Computed values

MgAgGaTe3 (space group Cm) by HSE06 -> lattice constant a 14.85 Å, lattice constant b 4.433 Å, lattice constant c 6.448 Å, density 5.077 g/cm³, mean distance to the nearest neighbour 2.674 Å, β of the conventional cell 115.6 °
Pr2Fe2O3Se2 (space group I4/mmm), (001) in-plane biaxial strain of -3% by PBEsol -> lattice constant a 3.820 Å, lattice constant c 18.45 Å, density 7.398 g/cm³, mean distance to the nearest neighbour 2.233 Å, shortest distance from Pr to its first shell of neighbours 2.283 Å, longest distance from Pr to its first shell of neighbours 2.283 Å; vs experimental value: unstrained Pr2Fe2O3Se2 (I4/mmm): a = 4.045 Å
C2H4Sb4 (space group P21/c), (010) in-plane biaxial strain of +1% by r2SCAN+D3(BJ) -> lattice constant a 3.658 Å, lattice constant b 16.41 Å, lattice constant c 12.45 Å, density 4.722 g/cm³, mean distance to the nearest neighbour 1.909 Å, shortest distance from C to its first shell of neighbours 2.140 Å
CeSi (space group Pnma), under uniaxial strain of -1.6% in the [010] direction by PBEsol -> lattice constant a 8.189 Å, lattice constant b 3.773 Å, lattice constant c 5.720 Å, density 6.321 g/cm³, mean distance to the nearest neighbour 2.709 Å, shortest distance from Ce to its first shell of neighbours 2.983 Å; vs experimental value: CeSi (Pnma): a = 8.301, b = 3.966, c = 5.965 Å (295 K, neutron powder diffraction, on the paper's own axes); unstrained CeSi (Pnma): density 5.67 g/cm³ (X-ray density)